DFT results

K2NaMnF6 in I4/m, No. 87 | r²SCAN+U (remark: the magnetic order is undecided) | largest atomic moment 3.25 μB
UB6 in Pm-3m | GGA-PBE | largest atomic moment 2.19 μB | magnetisation 0.00 T | size of the spin polarisation at Fermi level 0.0 % | lead of parallel spins over the best other order -132 meV per magnetic atom
Gd2RhPt in Fm-3m, No. 225 | r²SCAN | largest atomic moment 7.07 μB | magnetisation 1.98 T | size of the spin polarisation at Fermi level 14 % | lead of parallel spins over the best other order 3 meV per magnetic atom
LiFeF3 in P1 | r²SCAN | largest atomic moment 3.47 μB | magnetisation 0.44 T
RbFeO2 in Fd-3m, No. 227 | r²SCAN | largest atomic moment 3.43 μB | magnetisation 0.00 T | lead of parallel spins over the best other order -585 meV per magnetic atom [experiment: RbFeO2 (Pbca): ordered moment = 3.925 μB (for Fe, neutron powder diffraction)]
Sr5Mn2O9 in Imm2, No. 44 | r²SCAN+U | largest atomic moment 2.54 μB | magnetisation 0.00 T | lead of parallel spins over the best other order -10 meV per magnetic atom
Ga2Cr3O8 in P-1 | r²SCAN+U (remark: the magnetic order is undecided) | largest atomic moment 2.30 μB | magnetisation 0.00 T | lead of parallel spins over the best other order -1 meV per magnetic atom
Tl3Fe2Cl9 in P-3m1 | r²SCAN+U+rVV10 | largest atomic moment 3.96 μB | magnetisation 0.00 T | lead of parallel spins over the best other order -75.8 meV per magnetic atom
Cs2CuCoS2Cl in Cccm, No. 66 | r²SCAN | largest atomic moment 2.14 μB | magnetisation 0.00 T | lead of parallel spins over the best other order -188 meV per magnetic atom
La2MnAlO6 in P21/c | r²SCAN+U (remark: the magnetic order is undecided) | largest atomic moment 3.33 μB | magnetisation 0.40 T | lead of parallel spins over the best other order 0.0 meV per magnetic atom
LiNpBi in P4/nmm, No. 129 | r²SCAN | largest atomic moment 4.23 μB | magnetisation 0.73 T | size of the spin polarisation at Fermi level 75 %
K2UTcO6 in R-3m, No. 166 | r²SCAN | largest atomic moment 1.50 μB | magnetisation 0.00 T | lead of parallel spins over the best other order -26 meV per magnetic atom
MnTaO4 in P2/c, No. 13 | GGA-PBE | largest atomic moment 3.12 μB | magnetisation 0.00 T | lead of parallel spins over the best other order -17 meV per magnetic atom
Na2CuFe2O6 in P312, No. 149 | r²SCAN | largest atomic moment 3.88 μB | magnetisation 0.00 T
Cs2CoPdF6 in P4/mmm | r²SCAN+U | largest atomic moment 2.62 μB | magnetisation 0.00 T | lead of parallel spins over the best other order -151 meV per magnetic atom
K3Mn2Sc2F13 in I4/mmm, No. 139 | r²SCAN+U | largest atomic moment 4.19 μB | magnetisation 0.00 T | lead of parallel spins over the best other order -32 meV per magnetic atom
KMgNbOF5 in P4mm, No. 99 | r²SCAN | largest atomic moment 0.37 μB | magnetisation 0.00 T | lead of parallel spins over the best other order -86 meV per magnetic atom
ZrMn6Ga2Ge4 in P6/mmm | r²SCAN | largest atomic moment 2.48 μB | magnetisation 0.81 T | size of the spin polarisation at Fermi level 26 % | lead of parallel spins over the best other order 21 meV per magnetic atom
NiSbO4 in I41md, No. 109 | r²SCAN+U | largest atomic moment 1.23 μB | magnetisation 0.18 T | size of the spin polarisation at Fermi level 100 % | lead of parallel spins over the best other order 67 meV per magnetic atom
ThFe4As2 in P42/mnm, No. 136 | r²SCAN | largest atomic moment 2.76 μB | magnetisation 1.06 T | size of the spin polarisation at Fermi level 50 % | lead of parallel spins over the best other order 55 meV per magnetic atom
NiMoCl6 in C2, No. 5 | r²SCAN+U | largest atomic moment 1.66 μB | magnetisation 0.00 T | lead of parallel spins over the best other order -15 meV per magnetic atom
Gd2MnFeC4 in Amm2, No. 38 | r²SCAN | largest atomic moment 7.01 μB | magnetisation 1.10 T | size of the spin polarisation at Fermi level 23 % | lead of parallel spins over the best other order -31 meV per magnetic atom
Li2VCl4 in Imma, No. 74 | GGA-PBE | largest atomic moment 2.40 μB | magnetisation 0.00 T | lead of parallel spins over the best other order -28 meV per magnetic atom
Na2CuMnF6 in P21/c, No. 14 | r²SCAN+U | largest atomic moment 4.09 μB | magnetisation 0.39 T | lead of parallel spins over the best other order -79 meV per magnetic atom